First-principles data

MnFeTi4O8 (F-43m), +1% biaxial strain in the (001) plane / DFT-PBEsol / net magnetization 0.47 Bohr magnetons per atom
GaFeO3 (R32, #155), +2.4% biaxial strain parallel to (11-20) / DFT-PBE (remark: not the ground state) / net magnetization 1.00 Bohr magnetons per atom; vs experiment: unstrained GaFeO3 (orthorhombic Pc2_1n, Pna21): saturation moment per atom 0.09 μB (ceramic, 5 K, vibrating sample magnetometry)
RbNiCl3 (P63/mmc) / PW91 / net magnetization 0.40 Bohr magnetons per atom
MoVP2I2 (P-6m2) / DFT-PBEsol (remark: doubtful) / net magnetization 0.38 Bohr magnetons per atom
HfNbCrN3 (P3m1, #156), uniaxial [0001] strain of -1% / DFT-PBE / net magnetization 0.37 Bohr magnetons per atom
L10 CoPt (P4/mmm) / DFT-PBE / net magnetization 1.14 Bohr magnetons per atom; vs experiment: net moment 1.2 μB/atom
Cs2CrS2 (Ibam, #72) / DFT-HSE06 / net magnetization 0.80 Bohr magnetons per atom
SrCaFeNbO6 (F-43m, #216) / DFT-PBE (remark: doubtful) / net magnetization 0.27 Bohr magnetons per atom
cubic monostrontium ruthenate (Pm-3m, #221) / r2SCAN+rVV10 / net magnetization 0.45 Bohr magnetons per atom; vs experiment: SrRuO3 (orthorhombic): saturation moment per atom 0.28 μB (low temperature)
triiron silicide (Pm-3m, #221), constrained to the Fe3Ge lattice / DFT-PBEsol / net magnetization 1.55 Bohr magnetons per atom; vs experiment: unstrained Fe3Si (D0_3, Fm-3m): saturation moment per atom 1.27 μB (6.5 K, bulk, prepared at 800 C)
Ca2LaFeO6 (R-3, #148), -3.6% biaxial strain parallel to (0001) / PBE+U / net magnetization 0.30 Bohr magnetons per atom
manganese metagermanate ilmenite, uniaxial [0001] strain of -3.6% / revTPSS / net magnetization 0.00 Bohr magnetons per atom
CuIn2GeO6 (P-6m2), +3% biaxial strain in the (11-20) plane, other dimensions held / DFT (LDA) / net magnetization 0.10 Bohr magnetons per atom
Cd2FeClBr5 (P3m1, #156) / rVV10 / net magnetization 0.44 Bohr magnetons per atom
GdGaGe (P-6m2, #187) / DFT-PBE / net magnetization 2.33 Bohr magnetons per atom
Ba2VNbO6 (P4/mmm, #123), uniaxial [001] strain of -0.75% / DFT-PBEsol / net magnetization 0.15 Bohr magnetons per atom
kappa-Fe3AlC (Pm-3m, #221), -0.75% biaxial strain parallel to (110) / DFT-PBE / net magnetization 0.53 Bohr magnetons per atom
CoCu (Pm-3m, #221) / DFT-PBE / net magnetization 0.72 Bohr magnetons per atom
La4PdNiO8 (C2/m) / DFT-PBE (remark: not the ground state) / net magnetization 0.09 Bohr magnetons per atom
Na3Co3MnO8 (R-3m, #166) / DFT-r2SCAN / net magnetization 0.20 Bohr magnetons per atom
KFe4Sb12 skutterudite / DFT-PBE / net magnetization 0.17 Bohr magnetons per atom
CrZrHfN3 (I4mm), on the lattice of CrTiHfN3 / WC / net magnetization 0.34 Bohr magnetons per atom
Mn2FeGaO5 (P63/mmc, #194) / DFT-r2SCAN / net magnetization 0.00 Bohr magnetons per atom
Ba3Mn2O7 (I4/mmm, #139) / DFT-r2SCAN / net magnetization 0.52 Bohr magnetons per atom
Mn2Ni4PbGa (R-3m) / DFT-PBEsol / net magnetization 1.01 Bohr magnetons per atom
HfVSiGeTe8, two-dimensional structure / DFT-PBE / net magnetization 0.08 Bohr magnetons per atom
Ba2VRuO6 (Fmmm, #69) / PBE+U / net magnetization 0.00 Bohr magnetons per atom
NaCa2Co3O6 (Fmmm, #69) / PBE+U / net magnetization 0.00 Bohr magnetons per atom
1T-CrTe2 (P-3m1) / DFT (LDA) / net magnetization 0.79 Bohr magnetons per atom; vs experiment: saturation moment per atom 0.7 μB (magnetisation)
RhCo2 (P-3m1, #164) / WC / net magnetization 1.14 Bohr magnetons per atom
Fe7Co6Ni (P2/m, #10), +0.5% biaxial strain parallel to (001) / DFT-r2SCAN / net magnetization 2.35 Bohr magnetons per atom
Hf9Ru4Ni (P63/mmc, #194) / DFT-PBE / net magnetization 0.00 Bohr magnetons per atom